Computed values

GaAlO3 (R3c) (-3% biaxial strain in the (0001) plane, other dimensions held) was studied in HSE06@PBE, where its calculated lowest direct band-gap energy E_dir equals 6.033 eV. As measured, GaAlO3 (alloy, R-3c) has a band gap of 6.45 eV (film, XPS energy-loss onset).